formula & space group & system & theory & remark & result & measured \\
\hline
HfMo$_{2}$C$_{3}$ & P-3m1 & - & WC & - & calculated electronic band gap 0.00 eV & - \\
TaSn & P6/mmm & - & WC & - & near-Fermi-level density of states (DOS, window half-width ≈ 0.2 eV) 0.596 states/eV per atom & - \\
ordered ZnS$_{0.5}$Se$_{0.5}$ & R3m & - & LDA & - & V/N 20.2 Å3/atom & - \\
CoAu$_{2}$In$_{2}$ & P3m1 & - & r2SCAN & - & near-Fermi-level density of states (DOS, window half-width ≈ 0.2 eV) 0.387 states/eV per atom; spin polarization around the Fermi energy -17.63 %; highest spin magnetic moment among all atomic sites 1.696 μ_B & - \\
SbS2 & C2/m & - & r2SCAN+D3(BJ) & - & V/N 25.0 Å3/atom & - \\
MgHgS2 & Pmc21 & - & r2SCAN & - & electron effective mass m* 0.20 m0 & - \\
kesterite copper zinc germanium sulfide & I-4 & - & vdW-DF-cx & - & calculated min. direct gap 0.694 eV & band gap 2.25 eV (single crystal, spectroscopic ellipsometry at room temperature) \\
TiGeO$_{4}$ & I4$_{1}$/a & - & PBEsol & - & ε(0) 31.1 & - \\
Nb$_{2}$Ni$_{3}$RhAl$_{6}$ & I4mm & pressurized to 10 GPa & SG4 & - & near-Fermi-level density of states (DOS, window half-width ≈ 0.4 eV) 0.455 states/eV per atom & - \\
VZr$_{3}$Ti$_{2}$N$_{6}$ & P-3m1 & cell parameters taken from HfZr$_{3}$Ti$_{2}$N$_{6}$ & HSE12 & - & calculated electronic band gap 0.00 eV & - \\
In$_{4}$GaAsBi$_{4}$ & R3m & - & r2SCAN & without LO-TO splitting & maximum zone-center phonon frequency (no LO-TO splitting) 196 cm^-1 & - \\
ordered ErP$_{0.25}$Sb$_{0.75}$ & Cmmm & - & PET-OMat-S (machine-learned potential) & - & frequency of the lowest Γ-point optical mode (negative values denote imaginary frequencies) 55.93 cm^-1 & - \\
Sc$_{3}$InS$_{6}$ & R3 & - & r2SCAN & - & harmonic average of the effective mass of holes over crystal directions 0.540 m0 & - \\
CsBrF$_{2}$ & Pnnm & pressurized to 6 GPa & PBEsol & - & calculated min. direct gap 3.374 eV & - \\
GaAl3B2As6 & P3m1 & - & PET-OMAD-S (machine-learned potential) & - & isotropic shear modulus μ (Hill approximation) 44.07 GPa; E$_{VRH}$ 111.7 GPa; c$_{11}$ 138.0 GPa; c$_{12}$ 48.95 GPa; c$_{13}$ 42.80 GPa; c$_{33}$ 177.2 GPa & - \\
Ag$_{2}$SnSe$_{2}$Te & Cmc2$_{1}$ & - & SevenNet-0+D3(BJ) (machine-learned potential) & - & V/N 29.1 Å3/atom & - \\
ordered Al$_{0.4}$In$_{0.2}$Ga$_{0.4}$As & Cm & - & HSE06 & - & frequency of the lowest Γ-point optical mode (negative values denote imaginary frequencies) 58.12 cm^-1 & - \\
yttrium oxytelluride & I4/mmm & -0.8% isotropic strain within the (110) plane & PBEsol & - & cell parameter a 3.882 Å; cell parameter along the c axis 12.20 Å; density 6.093 g/cm³; average distance from each atom to its closest neighbor 2.449 Å; minimum first-shell distance around O 2.219 Å; largest O–ligand distance in the first coordination shell 2.219 Å & - \\
Y$_{2}$SiS & P4/mmm & - & HSEsol & - & near-Fermi-level density of states (DOS, window half-width ≈ 0.2 eV) 0.138 states/eV per atom; isotropic shear modulus μ (Hill approximation) 56.43 GPa; E$_{VRH}$ 138.7 GPa; c$_{11}$ 145.0 GPa; c$_{12}$ 80.14 GPa; c$_{13}$ 23.35 GPa & - \\
Ba2RuZnO6 & Fm-3m & +1% uniaxial strain along [111] & r2SCAN & not the ground state & near-Fermi-level density of states (DOS, window half-width ≈ 0.2 eV) 0.504 states/eV per atom; spin polarization around the Fermi energy 100 %; highest spin magnetic moment among all atomic sites 1.192 μ_B; strain energy E$_{s}$ 0.843 meV per atom; σ (uniaxial, tension positive) 2.046 GPa & - \\
SrGeTeO6 & P312 & - & G0W0+BSE & - & lowest direct exciton binding energy 1.263 eV; energy of the first bright exciton 5.471 eV; refractive index at 589 nm including excitonic effects 1.805 & - \\
ordered KSi$_{0.5}$Ge$_{0.5}$H$_{3}$ & Pm & - & SCAN+rVV10 & - & ΔH$_{f}$ -0.19 eV per atom & - \\
ilmenite CdSnO3 & R-3 & - & r2SCAN+D3(BJ) & - & frequency of the lowest Γ-point optical mode (negative values denote imaginary frequencies) 110.8 cm^-1; direction-averaged optical dielectric constant 4.308; directionally averaged long-wavelength refractive index 2.075 & - \\
ordered Hg$_{0.5}$Cd$_{0.5}$Se & Pmc2$_{1}$ & - & PET-OMat-S (machine-learned potential) & - & V/N 30.4 Å3/atom & - \\
Mg$_{2}$ZnY$_{2}$Mn & I4mm & - & HSE06 & - & V/N 23.5 Å3/atom & - \\
In$_{5}$GaAs$_{2}$Sb$_{4}$ & C2 & +3% isotropic strain within the (001) plane & PBEsol & - & frequency of the lowest Γ-point optical mode (negative values denote imaginary frequencies) 40.82 cm^-1 & - \\
Te$_{4}$As$_{3}$PI$_{4}$ & P3m1 & uniaxial strain ∥ [1-100]: +0.8% & HLE17 & - & calculated electronic band gap 1.11 eV & - \\
lithium hexafluorosilicate & P-31m & - & LDA & - & direction-averaged optical dielectric constant 2.067; directionally averaged long-wavelength refractive index 1.438; Δn (n$_{e}$ − n$_{o}$) 0.001 & - \\
MgBi$_{2}$O$_{6}$ & P4$_{2}$/mnm & uniaxial strain ∥ [001]: +2% & PET-OMat-S+D3(BJ) (machine-learned potential) & - & strain energy E$_{s}$ 3.127 meV per atom; σ (uniaxial, tension positive) 3.824 GPa & - \\
magnesium germanium nitride & R-3m & uniaxial ε_[11-20] = +1%, ε$_{⊥}$ = 0 & PBEsol & - & strain energy E$_{s}$ 1.229 meV per atom; σ (uniaxial, tension positive) 4.366 GPa & - \\
Rb$_{2}$MgO$_{2}$ & Ibam & - & BEEF-vdW & - & frequency of the lowest Γ-point optical mode (negative values denote imaginary frequencies) 46.86 cm^-1 & - \\
TaRuAgNi & Pmmm & - & WC & - & near-Fermi-level density of states (DOS, window half-width ≈ 0.2 eV) 0.221 states/eV per atom; avg. Fermi velocity v$_{F}$ 3.680 10⁵ m/s & - \\